Within optB86b-vdW, 1T-Te2Ti (space group P-3m1) is found to have a volume of 26.5 Å³/atom. When it is measured, the volume is 26.76 Å³/atom (diffraction).

Within r2SCAN, with independent particles, B20 MnSi (gap: HSE06, wavelength: 248, period: 100, width: 30, height: 150) is found to have a film's refractive index n at 248 nm of 3.03 and a film's extinction coefficient k at 248 nm of 1.81.

Within r2SCAN, CsCuSe2 (space group Pmmm) is found to have a bulk modulus of 29 GPa.

MgN2Ta (space group R-3m) was studied in r2SCAN, where its bulk modulus equals 236 GPa.

Within Boltzmann equation in r2SCAN+rVV10, ordered chalcopyrite P2SnZn is found to have a share of the lattice thermal conductivity that is tunnelling between modes at 300 K by the Boltzmann equation in r2SCAN of 0.42 %, a ratio of the best direction's lattice thermal conductivity to the worst's at 300 K by the Boltzmann equation in r2SCAN of 1.03, a lattice thermal conductivity in its worst direction at 300 K by the Boltzmann equation in r2SCAN of 39.99 W/(m K), a mean width of the phonons, as a share of their frequency, at 300 K by the Boltzmann equation in r2SCAN of 0.34 % and a mean lattice thermal conductivity at 300 K by the Boltzmann equation in r2SCAN of 40.37 W/(m K). In experiments on it, the thermal conductivity is 4.2 W/(m K) (polycrystal, 300 K, flash thermal diffusivity).

inverse spinel O4SnZn2 (space group Imma) was studied in r2SCAN+rVV10, where its density equals 6.45 g/cm³, its energy above competing phases equals 13 meV/atom and its cohesive energy equals 4.35 eV/atom. Experimentally, O4SnZn2 (spinel, Fd-3m) has a density of 6.393 g/cm³ (X-ray density).

Within r2SCAN+rVV10, Pd2Se3Sn (space group P-3m1) is found to have a width of the hyperbolic range of photon energy of 0.00 eV, a chroma C* of 6, a lightness L* of 82, a redness a* of -3, a yellowness b* of 5 and a least plasma energy over polarisations of 3.23 eV.

Within r2SCAN, Ho2Co3Ga5 (space group Ibam) is found to have a shear modulus of 63 GPa and a Young's modulus of 158 GPa.